First-principles data

formula & space group & method & remark & average hole effective mass (HSE06) [mₑ] & measured \\
\hline
Ag3PSe4 & Pmn21 & HSE06 with spin-orbit coupling where it matters, averaged at 300 K, over all directions & - & 1.15 & - \\
AgAl3As2Te2 & P-4m2 & HSE06 with spin-orbit coupling where it matters, averaged at 300 K, over all directions & - & 0.66 & - \\
GaAl2P3 (gallium aluminum phosphide) & Cc & HSE06 with spin-orbit coupling where it matters, averaged at 300 K, over all directions & - & 0.62 & - \\
Ba2YGaTe5 & Cmc21 & HSE06 with spin-orbit coupling where it matters, averaged at 300 K, over all directions & - & 0.54 & - \\
stannite CuZn2GaSe4 & I-42m & HSE06 with spin-orbit coupling where it matters, averaged at 300 K, over all directions & - & 0.68 & - \\
tolovkite (IrSbS) & P213 & HSE06 with spin-orbit coupling where it matters, averaged at 300 K, over all directions & - & 0.45 & - \\
Cd4ZnS5 (cadmium zinc sulfide) & R3m & HSE06 with spin-orbit coupling where it matters, averaged at 300 K, over all directions & - & 1.12 & - \\
CuIn3Sb2Te2 & P-4m2 & HSE06 with spin-orbit coupling where it matters, averaged at 300 K, over all directions & - & 0.41 & - \\
PbErCuSe3 (lead erbium copper selenide) & Pnma & HSE06 with spin-orbit coupling where it matters, averaged at 300 K, over all directions & without spin-orbit coupling & 0.98 & - \\
stannite Cu2CdSiTe4 & I-42m & HSE06 with spin-orbit coupling where it matters, averaged at 300 K, over all directions & - & 0.42 & - \\
BaMg2P2 (barium magnesium phosphide) & P-3m1 & HSE06 with spin-orbit coupling where it matters, averaged at 300 K, over all directions & - & 0.72 & - \\
Mg2Cd3Se5 & I-4m2 & HSE06 with spin-orbit coupling where it matters, averaged at 300 K, over all directions & - & 0.99 & - \\
SrLaCuSe3 (strontium lanthanum copper selenide) & Pnma & HSE06 with spin-orbit coupling where it matters, averaged at 300 K, over all directions & - & 0.97 & - \\
ZnGaPS & R3m & HSE06 with spin-orbit coupling where it matters, averaged at 300 K, over all directions & - & 0.53 & - \\
magnesium germanium arsenide & I-42d & HSE06 with spin-orbit coupling where it matters, averaged at 300 K, over all directions & - & 0.33 & - \\
InAlP2 & I-42d & HSE06 with spin-orbit coupling where it matters, averaged at 300 K, over all directions & - & 0.66 & - \\
Ca2Cu2HfS5 (calcium copper hafnium sulfide) & C2/m & HSE06 with spin-orbit coupling where it matters, averaged at 300 K, over all directions & - & 0.79 & - \\
β-tin tetraborate & - & HSE06 with spin-orbit coupling where it matters, averaged at 300 K, over all directions & - & 1.72 & - \\
sulvanite-type copper vanadium telluride & P-43m & HSE06 with spin-orbit coupling where it matters, averaged at 300 K, over all directions & - & 0.46 & - \\
PtSiSb & Pbca & HSE06 with spin-orbit coupling where it matters, averaged at 300 K, over all directions & - & 0.26 & - \\
Al2SbAs & P-4m2 & HSE06 with spin-orbit coupling where it matters, averaged at 300 K, over all directions & - & 0.39 & - \\
Ag2CdGeS4 & Pc & HSE06 with spin-orbit coupling where it matters, averaged at 300 K, over all directions & - & 1.43 & - \\
CuGaTeS & Cc & HSE06 with spin-orbit coupling where it matters, averaged at 300 K, over all directions & - & 0.57 & - \\
chalcopyrite CuGaTe2 & I-42d & HSE06 with spin-orbit coupling where it matters, averaged at 300 K, over all directions & - & 0.38 & CuGaTe2 (I-42d): hole mass 0.65 m_e (powder, doped, 300 K, density-of-states mass from measured Seebeck and Hall data) \\